Simulation summary

formula  symmetry  case  measured  theory  remark  result
In4Al2P5Sb  Pm  -4.5% uniaxial strain along [001], other dimensions held  -  HSE06@PBE  -  calculated Eg^dir 1.246 eV
orthorhombic HAuO2  Pnnm, No. 58  at 10 gigapascals  -  r²SCAN  -  atomic volume 9.3 A^3/atom
orthorhombic TiFeO3  Cmcm, No. 63  -  TiFeO3 (ilmenite, R-3): formation enthalpy -1232 kJ/mol (298 K)  revTPSS  doubtful: it includes the strain energy of another functional's geometry  formation enthalpy -2.12 eV per atom
cubic SnH2  Fm-3m, No. 225  -  -  PBE  -  density 5.136 g/cm^3; mean NN distance 2.332 Å; unit-cell parameter a 5.385 Å; mean distance between the tin site and the 8 closest atoms 2.332 Å
monoclinic Lu2Si2O7  C2/m, No. 12  -  a = 6.762, b = 8.835, c = 4.711 Å (293 K, X-ray diffraction, on the paper's own axes), density 6.23 g/cm³ (thortveitite type, monoclinic)  PBEsol  -  unit-cell parameter a 6.746 Å; unit-cell parameter b 8.836 Å; cell length c 4.741 Å; density 6.226 g/cm^3; mean NN distance 1.739 Å; β (conventional cell) 102.0 degrees
GeSiO4  P21  +1.6% biaxial strain in the (001) plane, other dimensions held  -  HSE06@PBE  -  calculated energy gap 6.07 eV
AsSbSeTe2  -  two-dimensional crystal  -  HSEsol  doubtful  ionization potential (IP) 5.87 eV
trigonal ScInGa2O6  P-3m1, No. 164  -  -  PBE  -  calculated energy gap 2.22 eV
orthorhombic FeCoNi  Imm2, No. 44  under uniaxial strain of +2% in the [100] direction  -  PBE  -  density of electronic states g(E) within roughly 0.2 eV on either side of the Fermi level 1.128 states/eV per atom; Fermi velocity averaged over the Fermi surface 2.430 10⁵ m/s; spin polarization near the Fermi level -71.00 %; highest spin moment of any atom 2.562 Bohr magnetons
θ-CuGa2  -  (001) plane strained biaxially by -2.25%  -  PBEsol  -  calculated energy gap 0.00 eV
orthorhombic FeCoPd  Pmm2, No. 25  -  -  PBEsol  -  calculated energy gap 0.00 eV
hexagonal Mn3TlTe3  P63/m, No. 176  -  -  SevenNet-l3i5 (machine-learned potential)  -  C44 11.37 GPa; Hill-averaged Poisson ratio 0.337; longitudinal acoustic velocity (polycrystalline average) 2.454 km/s; transverse acoustic velocity vT in polycrystalline form 1.216 km/s; Debye temperature derived from elastic moduli 141.3 K
hexagonal Nb2VCo6Ni3  P63mc, No. 186  -  -  PBE  -  atomic volume 12.2 A^3/atom
HgMgO2  R3m  -  -  SevenNet-l3i5 (machine-learned potential)  -  lowest optical phonon frequency at Γ (imaginary shown as negative) 57.81 cm⁻¹
orthorhombic Mo3SnS4Se4  Pmm2, No. 25  -  -  GFN1-xTB (tight binding)  doubtful: it relaxed to a cell whose proportions differ from the given one's by over 8%  density of electronic states g(E) within roughly 0.4 eV on either side of the Fermi level 0.288 states/eV per atom
orthorhombic Sc4InN5  Immm, No. 71  (010) plane strained biaxially by +0.8%  -  PBE  -  unit-cell parameter a 3.256 Å; unit-cell parameter b 4.534 Å; cell length c 16.21 Å; density 5.059 g/cm^3; mean NN distance 2.254 Å; shortest In nearest-neighbour distance 2.267 Å
monoclinic TiMo3Se4Te4  Pm, No. 6  (001) plane strained biaxially by +1.2%  -  rev-vdW-DF2  -  longest Ti bond length in the first coordination shell 2.802 Å; relative change in the (001) interplanar spacing -1.094 %
ZrSSe  -  two-dimensional crystal, ε_biax = +2% in plane  -  HSE06  doubtful  ionization potential (IP) 6.37 eV
rhombohedral InAlAsSb  R3m, No. 160  -  -  PBE  -  atomic volume 29.8 A^3/atom
orthorhombic CdSnZn2O4  Imm2, No. 44  -  -  PBE+D3(BJ)  -  longest O bond length in the first coordination shell 2.256 Å
tetragonal Pb2SSe  P4/mmm, No. 123  -  -  r²SCAN  -  atomic volume 28.1 A^3/atom
alpha-quartz SiO2  P3221  -  volume 12.56 Å³/atom (298 K, diffraction)  PBEsol  -  atomic volume 12.3 A^3/atom
Hf2Zr2C3N  R-3m  -  -  PET-MAD-S 1.6 (machine-learned potential)  -  lowest optical phonon frequency at Γ (imaginary shown as negative) 80.46 cm⁻¹
trigonal HfSiGe2  P3m1, No. 156  -  -  MACE-MPA-0 (machine-learned potential)  without LO-TO splitting  highest Γ-point phonon frequency 348 cm⁻¹